Computed values

1. tetragonal BiCu24As7S32 (P-42m, No. 111): HSEsol average volume per atom 18.0 Å³ per atom
2. tetragonal Mg3NiO4 (P4/m, No. 83): r²SCAN+U average volume per atom 13.9 Å³ per atom
3. rhombohedral antimony telluride (R-3m, No. 166): optB88-vdW average volume per atom 34.0 Å³ per atom; vs experiment: volume 31.24 Å³/atom (diffraction)
4. tetragonal YCoSi (P4/nmm, No. 129): DFT-r2SCAN average volume per atom 17.3 Å³ per atom